Q: What does rMS-RPBEl give for Pd4Fe2SeS3 (Cm)?
A: The N(E) within ~0.2 eV of EF is 0.493 states/eV per atom.

Task: estimate the SevenNet-0+D3(BJ) (machine-learned potential) result for sodium lanthanum titanate (NaLaTi2O6) (R3).
Answer: mean atomic volume 11.6 Å³ per atom

In experiments on unstrained KTa0.5Nb0.5O3 (alloy), the band gap is 3.6 eV.
Task: estimate the optB88-vdW result for K2TaNbO6 (Cm) (+1% uniaxial strain along [001]).
Answer: calculated band-gap energy 2.08 eV

Task: estimate the DFT-LDA result for La2Te2HF (P-6m2).
Answer: Debye characteristic temperature from elastic data 306.6 K

Q: What does r2SCAN meta-GGA give for La2Ir4GePb3 (P-4m2)?
A: The mass density is 12.94 g/cm3, the nearest-neighbor distance averaged over all atoms is 2.812 angstrom, the cell parameter a is 4.523 angstrom, the lattice parameter c is 10.92 angstrom and the mean distance between the Pb site and its first-shell neighbors is 2.672 angstrom.

Q: What does SevenNet-l3i5 (machine-learned potential) give for Cd2TlFe3 (P4/mmm)?
A: The lowest optical phonon frequency at Γ (imaginary shown as negative) is 55.57 cm-1.

Task: estimate the PBEsol+DMFT result for AlB2-type niobium diboride (P6/mmm) (under +6.75% shear between [1-100] and [11-20]).
Answer: maximum dynamically screened moment of a d shell in the paramagnetic state 0.084 μ_B, maximum instantaneous local moment of a d shell 1.677 μ_B and mass enhancement m*/m 1.061

Task: estimate the DFT (PBEsol) result for Pt2NpGe2 (I4/mmm) (remark: not the ground state).
Answer: net magnetic moment μ 0.80 μ_B/atom

Task: estimate the BEEF-vdW result for VMo3Se3Te5 (P3m1).
Answer: net magnetic moment μ 0.07 μ_B/atom

Q: What does EAM (force field) give for AlAg2Ti (P4/mmm) (remark: doubtful: it relaxed to a cell whose proportions differ from the given one's by over 8%)?
A: The c44 is 36.19 GPa, the νH is 0.378, the speed of sound (longitudinal, polycrystalline) is 4.451 km/s, the transverse elastic wave velocity in the polycrystal is 1.974 km/s and the Debye characteristic temperature from elastic data is 256.8 K.

Task: estimate the PBEsol+U+SOC result for C10H24Cu2N4O8 (P-1) (under 0.5 GPa pressure) (remark: not the ground state).
Answer: net magnetic moment μ 0.04 μ_B/atom

Task: estimate the vdW-DF-C09 result for ordered Mg0.5Cd0.5Cl (C2/m) (remark: doubtful: the gap is so narrow that the bands may be inverted).
Answer: directionally averaged hole effective mass (harmonic mean) 0.317 m₀

Q: What does r2SCAN meta-GGA give for IrTa2Ge2 (P4/mbm)?
A: The N(E) within ~0.2 eV of EF is 0.737 states/eV per atom.

Q: What does SevenNet-0 (machine-learned potential) give for Ir5Ru7 (P3m1)?
A: The lowest optical phonon frequency at Γ (imaginary shown as negative) is 20.78 cm-1.

Q: What does HSE06 hybrid DFT give for BaGa2GeO6 (R-3)?
A: The mean atomic volume is 13.8 Å³ per atom.

Q: What does HSE06 hybrid DFT give for HgBe2CdSe4 (I-42m)?
A: The calculated Eg (direct) is 1.986 eV and the directionally averaged hole effective mass (harmonic mean) is 0.299 m₀.

Measurements on TaS2 (P63/mmc) find a formation enthalpy of -354 kJ/mol (powder, Kubaschewski's thermochemical tables).
Task: estimate the HSE06+D3(BJ) result for 2H-tantalum(IV) sulfide (P6_3/mmc).
Answer: formation energy from the elements -1.28 eV per atom

Task: estimate the PBEsol+DMFT result for Mn2CoGe (F-43m) (at 8 GPa).
Answer: maximum dynamically screened moment of a d shell in the paramagnetic state 2.856 μ_B and maximum instantaneous local moment of a d shell 3.163 μ_B

Task: estimate the DFT (PBEsol) result for Sc4WMn5 (P4/mmm) (no spin).
Answer: cell parameter a 3.039 angstrom, lattice parameter c 15.74 angstrom, mass density 7.293 g/cm3 and nearest-neighbor distance averaged over all atoms 2.637 angstrom

Task: estimate the r2SCAN meta-GGA result for Al4B2N2As3P (P1) (under 10 GPa pressure).
Answer: lowest photon energy hν with α ≥ 10 μm⁻¹ 2.841 eV, power reflection coefficient at 589 nm 28.17 %, refractive index at a wavelength of 589 nm 3.260, extinction coefficient κ (λ = 589 nm) 0.088, refractive index at a wavelength of 193 nm 2.481 and extinction coefficient κ (λ = 193 nm) 2.623

Q: What does rVV10 give for InPd6V (P4/mmm)?
A: The net magnetic moment μ is 0.07 μ_B/atom.

Q: What does r2SCAN meta-GGA give for Au6Si2O7 (P2/c)?
A: The mean distance between the Au site and its first-shell neighbors is 2.390 angstrom.

Q: What does rVV10 give for In7GaSe5S3 (P3m1) (at 4.5 GPa) (remark: doubtful: the gap is so narrow that the bands may be inverted)?
A: The directionally averaged hole effective mass (harmonic mean) is 0.238 m₀.

Q: What does MGGAC give for aluminium titanate (Al2TiO5) (Pnnm)?
A: The calculated band-gap energy is 4.55 eV.

Q: What does rev-vdW-DF2 give for GeGaSbSe (P3m1)?
A: The c44 is 16.71 GPa and the νH is 0.242.

Q: What does PET-OMat-S (machine-learned potential) give for NaSbTe2 (Amm2) (P1 ordering, 50% unlike pairs)?
A: The transverse elastic wave velocity in the polycrystal is 1.766 km/s and the Debye characteristic temperature from elastic data is 182.8 K.

In the lab, MgO (phase not stated) shows a band gap of 7.8 eV (bulk value, approximate).
Q: What does r2SCANh give for magnesia (MgO) (I4/m)?
A: The calculated band-gap energy is 4.66 eV.

Task: estimate the r2SCAN meta-GGA result for CuAsN2 (I-42d) (on the lattice of CuPN2).
Answer: nearest-neighbor distance averaged over all atoms 1.799 angstrom and mean As-site bond distance (CN = 4) 1.747 angstrom

Task: estimate the DFT (PBEsol) result for Al3Ga2PdLi3 (P-62m).
Answer: c44 23.99 GPa, νH 0.276, speed of sound (longitudinal, polycrystalline) 5.337 km/s, transverse elastic wave velocity in the polycrystal 2.970 km/s and Debye characteristic temperature from elastic data 398.0 K

Task: estimate the BEEF-vdW result for KAgPbSe2 (P2/c) (remark: doubtful: it includes the strain energy of another functional's geometry).
Answer: formation energy from the elements -0.59 eV per atom

Q: What does DFT (PBEsol) give for FePd3Pt5 (Imm2) (spins alternating (001) planes) (remark: doubtful)?
A: The energy difference E − E(FM start) is 46.60 meV per Fe atom.

Task: estimate the PBEsol+DMFT result for Heusler AlCo2Ta.
Answer: maximum dynamically screened moment of a d shell in the paramagnetic state 0.474 μ_B, maximum instantaneous local moment of a d shell 1.448 μ_B and mass enhancement m*/m 1.845